Calculated properties

Compound; Symmetry; Theory; Remark; Highest-frequency Γ mode without LO–TO splitting [cm-1]; expt.
trigonal In3P2Sb; P31m; PET-OMAD-S (machine-learned potential); without LO-TO splitting; 322; In3P2Sb (alloy, F-43m): highest zone-centre phonon = 295 cm⁻¹ (film, room-temperature Raman scattering)